Computed values

With PBEsol, we obtain for monoclinic Sc3Se2S2 (space group #12) (uniaxially strained by +1% along [010]) an average volume per atom of 21.6 Å3/atom.
Calculations on Co3N (space group P6322) with SevenNet-l3i5 (machine-learned potential) yield an average volume per atom of 9.9 Å3/atom.
Calculations on D019 Co3Mo (space group #194) with r2SCAN (remark: doubtful) yield an average volume per atom of 11.4 Å3/atom. In the lab, it shows a volume of 11.69 Å³/atom (diffraction).
With PBEsol, we obtain for tetragonal CoLaO3 (space group #127) (remark: doubtful) an average volume per atom of 10.9 Å3/atom. Experimentally, CoLaO3 (Pm-3m) has a volume of 11.15 Å³/atom (diffraction).
With PET-OMat-S (machine-learned potential), we obtain for tetragonal AlIn2AgLa (space group #119) an average volume per atom of 24.7 Å3/atom.
Calculations on Cs2BaCd2Te4 (space group C2/m) with SevenNet-0 (machine-learned potential) yield an average volume per atom of 44.1 Å3/atom.
With r²SCAN+D3(BJ), we obtain for Al6Te2Se3S (space group P3m1) (-2% biaxial strain in the (0001) plane) an average volume per atom of 25.5 Å3/atom.
With PBEsol, we obtain for CsNaOsO4 (space group I-4) an average volume per atom of 23.0 Å3/atom.
Calculations on tetragonal In2Y2Ge2N (space group #139) with r2SCAN yield an average volume per atom of 21.5 Å3/atom.
Calculations on tetragonal Zn4Cu3Ag (space group #123) (uniaxially strained by +0.75% along [001]) with r²SCAN+D3(BJ) yield an average volume per atom of 13.0 Å3/atom.
With r2SCAN, we obtain for rhombohedral Pb5SSe2Te2 (space group #160) an average volume per atom of 30.9 Å3/atom.
Calculations on trigonal Ta2HfBaO8 (space group #164) with HSE06 yield an average volume per atom of 18.1 Å3/atom.
Calculations on Zr6O3N (space group R3) with r2SCAN yield an average volume per atom of 14.4 Å3/atom.
With SevenNet-0 (machine-learned potential), we obtain for Zr4Ru (space group R-3m) (remark: doubtful: it relaxed to a cell whose proportions differ from the given one's by over 8%) an average volume per atom of 21.1 Å3/atom.
With optB86b-vdW, we obtain for cubic SnFeNbLi (space group #216) (biaxially strained by +1% in the (001) plane) an average volume per atom of 14.6 Å3/atom.
With PBEsol, we obtain for Lu3HfN4 (space group Cmmm) an average volume per atom of 12.5 Å3/atom.
With Tersoff (force field), we obtain for monoclinic Ge (space group #12) an average volume per atom of 24.0 Å3/atom. In the lab, Ge (Fd-3m) shows a volume of 22.64 Å³/atom (298 K, diffraction).
With r2SCAN, we obtain for hexagonal BaS (space group #194) an average volume per atom of 32.6 Å3/atom. In experiments on BaS (Fm-3m), the volume is 32.58 Å³/atom (diffraction).
With SOGGA, we obtain for tetragonal LaMg5Sr4 (space group #123) an average volume per atom of 33.9 Å3/atom.
With r2SCAN, we obtain for rhombohedral perovskite GaLaO3 an average volume per atom of 11.8 Å3/atom. In experiments on it, the volume is 11.91 Å³/atom (diffraction).
Calculations on triclinic InAgMgSe2S (space group #1) with PBEsol yield an average volume per atom of 25.7 Å3/atom.
Calculations on tetragonal CaSrF4 (space group #123) (biaxially strained by -2% in the (001) plane) with HSE06 yield an average volume per atom of 14.6 Å3/atom.
With HSE06+D3(BJ), we obtain for orthorhombic MoVTaZrS8 (space group #25) an average volume per atom of 18.1 Å3/atom.
With LDA, we obtain for rhombohedral Al3Cu3Ir (space group #160) an average volume per atom of 13.0 Å3/atom.